crystal	space group	system	theory	volume per atom [Å3/atom]	lab value
ZrNi2Sn	Fm-3m	-	SCAN	15.2	volume 15.45 Å³/atom (diffraction)
HAlO2	Pmn21	+1.5% biaxial strain in the (001) plane	DFT-PBEsol	7.1	unstrained HAlO2 (Pmn21): volume 7.05 Å³/atom (diffraction)
AgAl$_{6}$	R$\bar{3}$, No. 148	-	DFT-PBEsol	16.3	-
Na3LiF4	Pm-3m	-	DFT-PBEsol	11.5	-
L11 PtCu	-	+4.5% strain applied along the [0001] axis	SevenNet-0 (machine-learned potential)	14.4	-
LiRuGa2	Fm-3m	-	revTPSS	13.3	volume 14.03 Å³/atom (diffraction)
RbLaO$_{2}$	R$\bar{3}$m, No. 166	-	LAK	20.2	volume 19.82 Å³/atom (diffraction)
β-silicon carbide	-	P = 5 GPa	DFT-PBE	10.4	SiC (F-43m) at ambient pressure: volume 10.35 Å³/atom (diffraction)